First-principles data

| Compound | Space group | Case | Functional | Remark | Net magnetic moment [μB per atom] | experiment |
|---|---|---|---|---|---|---|
| Ca2VO3 | Immm | +1.6% uniaxial strain along [010], other dimensions held | hybrid DFT (HSE06) | - | 0.00 | - |
| trigonal C$_3$CrTiW | P3m1 | - | r2SCAN+SOC | - | 0.37 | - |
| orthorhombic CoGaNiZr | Imm2 | - | DFT (PBEsol) | - | 0.07 | - |
| trigonal Mn$_2$Sb$_2$Sr | P$\bar{3}$m1 | +1% biaxial strain in the (0001) plane | AM05 | not the ground state | 1.39 | - |
| hexagonal NiCN$_2$ (nickel carbodiimide) | P$\bar{6}$m2 | at 16 GPa | DFT (r2SCAN) | - | 0.00 | - |
| rhombohedral F$_6$NiSn | R$\bar{3}$ | - | DFT (r2SCAN) | - | 0.25 | - |
| orthorhombic CuCrO$_2$ (cuprous chromite) | Cmcm | +3% uniaxial strain along [100], other dimensions held | B3PW91 | - | 0.00 | - |
| Ca2Co3Au | R-3m | +2% biaxial strain in the (10-10) plane | DFT-LDA | - | 0.63 | - |
| trigonal CrF$_6$GeIn | P3 | +0.75% uniaxial strain along [11-20] | hybrid DFT (HSE06) | - | 0.33 | - |
| tetragonal AlNi$_2$Rh | P4/mmm | - | r2SCAN+rVV10 | - | 0.29 | - |
| trigonal LuMn$_2$O$_6$ | P$\bar{3}$1m | - | BLYP | - | 0.56 | - |
| orthorhombic CoIrW | Imm2 | - | optB88-vdW | - | 0.27 | - |
| rhombohedral IrSc$_2$Ti$_3$ | R$\bar{3}$m | - | revTPSS | - | 0.55 | - |
| trigonal PtS$_3$Se$_5$V$_3$ | P3m1 | on the lattice of Sn3PtS3Se5 | rev-vdW-DF2 | - | 0.30 | - |
| orthorhombic Co$_3$Fe$_3$Si$_3$TaTi$_2$ | Imm2 | - | TM | - | 0.33 | - |
| hexagonal VTe$_2$ (vanadium ditelluride) | P6$_3$mc | - | rVV10 | - | 0.39 | - |
| tetragonal La$_2$Mn$_2$O$_3$Se$_2$ | I4/mmm | - | hybrid DFT (HSE06) | - | 0.00 | - |
| Cs2KMoBrF5 | I4mm | +3% biaxial strain in the (001) plane, other dimensions held | r2SCAN+D3(BJ)-ATM | - | 0.30 | - |
| MoZnInF6 | P312 | - | mBEEF | - | 0.33 | - |
| W3Fe | Cmmm | - | DFT (PBEsol) | - | 0.47 | - |
| monoclinic NiPt | C2/m | - | DFT (r2SCAN) | - | 0.58 | NiPt (disordered, Fm-3m): saturation moment per atom 0.25 μB (disordered, vibrating sample magnetometer) |
| tetragonal Be$_3$Fe | P4/mmm | - | WC | not the ground state | 0.00 | - |
| cubic Fe$_3$NPd | Pm$\bar{3}$m | - | MS-PBEl | - | 1.70 | - |
| cubic CoMn$_7$ | Fm$\bar{3}$m | on the lattice of CoNi7 | hybrid DFT (HSE06) | - | 3.43 | - |
| cubic CdFeRhSc | F$\bar{4}$3m | - | hybrid DFT (HSE06) | - | 0.65 | - |
| trigonal Se$_3$TeVW | P3m1 | - | r2SCAN+D3(BJ) | - | 0.16 | - |
| tetragonal Ag$_4$RuTi$_3$ | P4/mmm | - | AM05 | - | 0.08 | - |
| orthorhombic Ir$_2$O$_8$TaV | Immm | +1% biaxial strain in the (001) plane, other dimensions held | optB88-vdW | - | 0.08 | - |
| trigonal F$_6$NiRbSb | P3 | - | r2SCAN+rVV10 | doubtful: it relaxed to a cell whose proportions differ from the given one's by over 8% | 0.22 | - |
| rhombohedral Co$_3$Pt$_2$ | R$\bar{3}$m | - | MS1 | - | 1.20 | - |
| MnFeCo6B4 | Amm2 | - | DFT (PBEsol) | - | 0.83 | - |
| Ni3Pd | Fmmm | - | DFT (r2SCAN) | - | 0.68 | Ni0.75Pd0.25 (alloy, Fm-3m): saturation moment per atom 0.59 μB |